rhombohedral Al<sub>3</sub>In<sub>2</sub>N<sub>5</sub> (R3m, no. 160), biaxially strained by +2% in the (0001) plane
functional: LDA
hole mass (harmonic mean over directions): 0.513 m_e

Mn4ZnO8 (C2/m), +2.4% biaxial strain in the (001) plane
functional: CHGNet 0.3.0 (machine-learned potential)
energy relative to the unstrained cell: 8.303 meV/atom
mean in-plane stress, positive in tension: 4.642 GPa

trigonal ZnCdO<sub>2</sub> (P3m1, no. 156)
functional: r2SCAN
calculated band gap: 0.20 eV

orthorhombic PbCdLa<sub>2</sub> (Amm2, no. 38)
functional: PBE
remark: doubtful: the average over energy may be far from the value at the Fermi level itself, and can even change the other way
density of states within about 0.2 eV of the Fermi level: 1.381 states/eV per atom

CrSb2F12 (P-1)
functional: r2SCAN+rVV10
net moment: 0.27 μB/atom

orthorhombic Zn<sub>3</sub>SSe<sub>2</sub> (Imm2, no. 44)
functional: Stillinger-Weber (force field)
volume: 21.9 Å³/atom

NaPO3 (R-3c), -1.5% biaxial strain in the (0001) plane
functional: SevenNet-0 (machine-learned potential)
energy relative to the unstrained cell: 1.368 meV/atom
mean in-plane stress, positive in tension: -1.022 GPa

LiBSiO4 (I-4)
functional: r2SCAN
lowest optical phonon at the zone centre (negative if imaginary): 272.4 cm⁻¹
mean electronic relative permittivity: 2.609
long-wavelength refractive index (mean over directions): 1.615
birefringence (extraordinary less ordinary index): 0.011

SrMgO2 (Pnma)
functional: PBEsol
hole mass (harmonic mean over directions): 0.989 m_e

CaHCl (P63/mmc)
functional: LDA
mean electronic relative permittivity: 3.897

zinc blende boron monophosphide, biaxially strained by +1.2% in the (110) plane
functional: rSCAN
calculated smallest direct gap: 3.341 eV
experimental value: BP (F-43m): smallest direct gap = 4.25 eV (film, photo- and electroreflectance)

monoclinic ScCdS<sub>2</sub>Cl (P2/m, no. 10)
functional: PBE
mean electron mass: 0.30 m_e

tetragonal CuSbF<sub>2</sub>Cl<sub>2</sub> (P4mm, no. 99)
functional: PBE+D3(BJ)
lattice constant a: 3.657 Å
lattice constant c: 7.985 Å
density: 4.574 g/cm³
mean distance to the nearest neighbour: 2.300 Å

WMo (Imma), +2.4% uniaxial strain along [010]
functional: EAM (force field)
energy relative to the unstrained cell: 9.993 meV/atom
uniaxial stress, positive in tension: 8.455 GPa

Ag5NiSn2 (Pmm2)
functional: PBEsol
density of states within about 0.2 eV of the Fermi level: 0.344 states/eV per atom
shear modulus (Hill average): 31.05 GPa
Young's modulus (Hill average): 85.13 GPa
Poisson's ratio (Hill average): 0.371
longitudinal speed of sound in a polycrystal: 3.871 km/s
transverse speed of sound in a polycrystal: 1.753 km/s

hexagonal AlMn<sub>2</sub>Hf<sub>3</sub>C<sub>5</sub> (P6<sub>3</sub>/mmc, no. 194)
functional: PBE
volume: 11.4 Å³/atom